First-principles data

At the a learned potential, harmonic, on a structure that the potential relaxed and DFT didn't level, Al1 Mg6 Na3 O24 P6 in R-3c (element: Mg) shows a frequency of the softest zone-centre optic mode with a machine-learning interatomic potential (negative when imaginary) of 85 cm-1, a highest Γ-point phonon frequency without LO-TO splitting (machine-learning potential) of 1171 cm-1, a phonon ω_min over cell-doubling q (ML potential, < 0 if imaginary) of 89 cm-1, a largest imaginary phonon frequency from a machine-learning potential (given as negative, 0 if none) of 0 cm-1, a phonon ω_max (MLIP) of 1192 cm-1 and a ⟨ω_ph⟩ (ML potential) of 495 cm-1. At the r²SCAN level, cubic perovskite CsMgF3 shows a r2SCAN full-QHA average linear CTE at 300 K of 24.9 ppm/°C and an absolute ratio of negative- to positive-Grüneisen mode contributions to thermal expansion at 300 K, calculated with r²SCAN of 0.00 %. At the r2SCAN, harmonic level, B3 Cu1 S3 Se1 in C2/m shows a r2SCAN frequency of the lowest optical mode at Γ (negative values denote imaginary frequencies) of 76 cm-1, a highest q = 0 phonon frequency from the analytic part of the r2SCAN dynamical matrix of 976 cm-1, a r2SCAN frequency of the softest cell-doubling mode (imaginary shown as negative) of 50 cm-1, a wavenumber of the largest imaginary mode at the r²SCAN level (written as negative, 0 if absent) of 0 cm-1, a maximum phonon wavenumber at the r2SCAN level of 980 cm-1 and a phonon DOS centroid (r2SCAN) of 397 cm-1. According to r2SCAN+U, Bi1 Co1 Mn1 O5 in Pbam has a theoretical density of 7.34 g/cm^3 and an energy above the lowest-energy combination of other phases of 44 meV atom⁻¹. According to r²SCAN, Pd5 Y1 Zn2 in I4/mmm (spin-orbit: if heavy) has a r2SCAN electron-phonon resistivity at 300 K in the lowest-resistivity direction, including any SOC correction of 12.90 uOhm cm, a resistivity anisotropy ρ_max/ρ_min (r2SCAN, with any spin-orbit correction) of 1.24, a r2SCAN Ziman electron-phonon resistivity at 77 K, SOC-corrected where applicable of 2.65 uOhm cm, a (1/ρ)(dρ/dT) of the phonon-limited resistivity at 300 K in r2SCAN with any SOC correction of 0.353 % per K, a Drude relaxation time at 300 K of 23.3 fs and an unscreened plasma frequency ω_p from the r²SCAN functional of 3.77 eV. At the r²SCAN level, ordered Ga0.2Al0.8N in R3m shows a bulk modulus K of 208 GPa. According to r²SCAN, B2 C1 Ni2 Sc1 in Cmcm has a total magnetic moment per atom of 0.00 Bohr magnetons per atom. At the phonons at Γ and the response to a field (r2SCAN+rVV10) level, Y3InTe6 in Cmc21 (temperature: 900, bands: hse06, carriers: holes, doping: 19) shows a zero-frequency dielectric constant ε(0) given to AMSET of 14.9 and an effective polar optical phonon energy ħω_po of 21 meV. According to r2SCAN+rVV10, Ir1 P1 Se1 in Pca21 has a total magnetic moment per atom of 0.00 Bohr magnetons per atom. According to r²SCAN, α-PdCl2 in Pnnm has a theoretical density of 4.01 g/cm^3, an energy above the lowest-energy combination of other phases of 31 meV atom⁻¹ and a cohesive energy of 2.87 eV atom⁻¹. In experiments on PdCl2 (Pnnm), the density is 4 g/cm³ (orthorhombic, 291 K). In experiments on PdCl2 (phase not stated), the cohesive energy is 2.83 eV per atom (heats of formation). At the r²SCAN level, an Er1 Ga3(211) slab in Pm-3m shows an E_vac − E_F of 3.89 eV. At the r²SCAN level, Co8 Hf1 in I4/mmm shows a theoretical density of 10.22 g/cm^3, an energy above the lowest-energy combination of other phases of 103 meV atom⁻¹, a cohesive energy of 4.90 eV atom⁻¹ and an electronic DOS g(E_F) of 0.73 per eV per atom. According to r2SCAN+rVV10, Ag1 Bi1 S2 Se1 Sn1 in P3m1 has a theoretical density of 6.77 g/cm^3, an energy above the lowest-energy combination of other phases of 49 meV atom⁻¹ and a cohesive energy of 3.36 eV atom⁻¹. According to r²SCAN, an ordered GeSe0.5S0.5(11-20) slab in R3m has a surface energy γ of 0.23 J m-2. According to Boltzmann equation in r2SCAN+rVV10, zinc-blende GaP in F-43m (temperature: 300) has an average lattice thermal conductivity at 300 K (r2SCAN+rVV10) of 107.3 W m⁻¹ K⁻¹, a κ_lat along the lowest-conductivity axis (T = 300 K, BTE, r²SCAN) of 107.25 W m⁻¹ K⁻¹, a κ_L anisotropy (max/min) at 300 K from the r²SCAN phonon BTE of 1.00, an average relative linewidth ⟨Γ/ω⟩ at 300 K from the r2SCAN phonon Boltzmann equation of 0.50 % and a ratio of coherence conductivity κ_c to total lattice thermal conductivity κ_L at 300 K (BTE with the r2SCAN functional) of 0.00 %. In experiments on GaP (F-43m), the thermal conductivity is 77 W/(m K) (zincblende, 298 K). At the r²SCAN level, a Ru4 Sc3 Sn1(111) slab in P4/mmm shows an E_vac − E_F of 3.72 eV. According to r²SCAN, FeCo4Ni2CuB4 in Pm has a formation energy per atom of -0.14 eV atom⁻¹. At the r2SCAN+U level, O4 Ta1 Ti1 in P21/c shows a theoretical density of 7.09 g/cm^3 and an energy above the lowest-energy combination of other phases of 9 meV atom⁻¹. According to r2SCAN+U, Cu1 H4 N1 O3 S1 in R-3 has a modulus of rigidity of 18.2 GPa and a Young's modulus of elasticity of 48 GPa. According to r2SCAN+rVV10, stibnite Sb2S3 has an average volume per atom of 24.7 A^3/atom. Experimentally, Sb2S3 (Pnma) has a volume of 24.36 Å³/atom (diffraction). According to r2SCAN+rVV10, a Cd1 I6 Zn2(100) slab in Fdd2 (remark: perhaps lowered by a distortion) has a surface energy γ of 0.25 J m-2. According to r²SCAN, Co5 Ge2 Mn1 in P4/mmm has a formation energy per atom of -0.16 eV atom⁻¹. At the r²SCAN level, Al6 As4 O15 in C2221 shows an average volume per atom of 12.8 A^3/atom. At the r2SCAN+U+rVV10 level, Cl6 Na2 Ti1 in P-3m1 (temperature: 300) shows a maximum directional κ_L at 300 K from the r2SCAN+U phonon Boltzmann transport equation of 0.96 W m⁻¹ K⁻¹, an orientation-averaged κ_ph at 300 K with all elements monoisotopic (Boltzmann transport, r2SCAN with a Hubbard U correction) of 0.95 W m⁻¹ K⁻¹, a 4-phonon to total scattering rate ratio τ_4ph⁻¹/τ_tot⁻¹ for heat-carrying modes (phonon BTE, r2SCAN+U, 300 K) of 19.0 %, a mean free path at which the normalized cumulative κ_ph reaches 0.5 at 300 K in r²SCAN+U BTE calculations of 9.0 nm, a lattice thermal conductivity along the a axis at 300 K from the Boltzmann transport equation with r2SCAN+U of 0.96 W m⁻¹ K⁻¹ and a b-axis κ_L at 300 K from the phonon BTE with r2SCAN+U of 0.96 W m⁻¹ K⁻¹.